DFT results

According to DFT (PBE), Sc2AsPO8 [I-4m2] (+2% uniaxial strain along [100]) has a volume of 11.6 Å³ per atom.
According to DFT (PBEsol), trigonal Tl3Al3P3SbAs2 [P31m, No. 157] (under an applied pressure of 4 GPa) has a volume of 24.3 Å³ per atom.
At the PET-OMAD-S+D3(BJ) (machine-learned potential) level, orthorhombic GeSiO4 [Cmmm, No. 65] shows a volume of 8.5 Å³ per atom.
According to DFT-LDA, InBAs2 [R3m] has a volume of 20.0 Å³ per atom.
According to PET-MAD-S 1.6 (machine-learned potential), trigonal InGaAlAs3 [P3m1, No. 156] has a volume of 24.7 Å³ per atom.
According to PET-MAD-S 1.6 (machine-learned potential), In8P7As [R3] (-3.6% uniaxial strain along [0001]) has a volume of 23.6 Å³ per atom.
At the optB88-vdW level, sphalerite-type CdTe shows a volume of 36.7 Å³ per atom. In the lab, CdTe (F-43m) shows a volume of 34.01 Å³/atom (diffraction).
At the Stillinger-Weber (force field) level, CdZnS2 [P3m1] (+1% biaxial strain in the (0001) plane) shows a volume of 22.4 Å³ per atom.
At the rev-vdW-DF2 level, monoclinic PbSnBr2I2 [Pm, No. 6] ((001) biaxial strain, ε = +2.4%) shows a volume of 39.0 Å³ per atom.
At the DFT (PBEsol) level, rhombohedral TaNb3VN5 [R3m, No. 160] (under an applied pressure of 4 GPa) shows a volume of 10.0 Å³ per atom.
According to DFT (PBEsol), monoclinic InAl3O6 [Cm, No. 8] ((010) biaxial strain, ε = +2.4%) has a volume of 11.0 Å³ per atom.
At the DFT (r2SCAN) level, orthorhombic BaSrHfZrO6 [Pmmm, No. 47] shows a volume of 14.4 Å³ per atom.